Computed values

MACE-MPA-0 (machine-learned potential) gives K3Cl2I (space group P-6m2) a volume of 36.7 Å³/atom.
Experiment gives ReO3 (Pm-3m) at ambient pressure a volume of 13.02 Å³/atom (diffraction). SCAN gives cubic ReO3 (at 10 GPa) a volume of 12.6 Å³/atom.
GGA-PBE predicts that ordered W0.5Mo0.5 (space group R3) (+1% uniaxial strain along [1-100]) has a volume of 16.2 Å³/atom.
GGA-PBEsol gives ordered Ta0.5Nb0.5Al3 (space group C2) a volume of 15.6 Å³/atom.
In experiments on unstrained Ru (P63/mmc), the volume is 13.55 Å³/atom (diffraction). GGA-PBEsol gives hcp Ru (space group P63/mmc) (+2.25% biaxial strain in the (10-10) plane) a volume of 13.7 Å³/atom.
r²SCAN+D3(BJ) predicts that TaIrTe4 (space group Pmn21) (+1% biaxial strain in the (001) plane) has a volume of 26.6 Å³/atom.
GGA-PBE gives Ga4PBi2Sb (space group I-42m) (at 1 GPa) a volume of 28.9 Å³/atom.
Experimentally, unstrained TiSi2 (Fddd) has a volume of 14.14 Å³/atom (diffraction). PET-OMAD-S (machine-learned potential) predicts that C54 TiSi2 (+2% uniaxial strain along [001]) has a volume of 14.0 Å³/atom.
GGA-PBE predicts that Na3H6NbO7 (space group R3) has a volume of 10.3 Å³/atom.
GGA-PBE gives GeSi2O6 (space group C2) (+2.4% biaxial strain in the (010) plane) a volume of 14.2 Å³/atom.
GGA-PBEsol predicts that In2AlNSb2 (space group I-4m2) has a volume of 25.4 Å³/atom.
PET-OMat-S (machine-learned potential) predicts that Ag2GaAlO4 (space group P-6m2) (+1.6% biaxial strain in the (10-10) plane) has a volume of 12.2 Å³/atom.